Ti2V2C3N (space group R-3m, No. 166) by r²SCAN => C33 557.1 GPa, C44 222.0 GPa, Poisson's ratio (Voigt–Reuss–Hill average) 0.212, speed of sound (longitudinal, polycrystalline) 10.30 km/s, speed of sound (shear waves, polycrystal) 6.231 km/s, θD^el 974.0 K; vs expt.: Ti2V2C3N (alloy, Fm-3m): Poisson's ratio 0.2 (sound velocity)
Sr2LiAuP2 (space group Pmm2, No. 25) by HISS+SOC => volume per atom 22.6 A^3/atom
Al6Pb5 (space group R-3c) by HSE06 => calculated VBM–CBM gap 0.00 eV
GaFeTa2O8 (space group Cm) by HSE06 => volume per atom 12.6 A^3/atom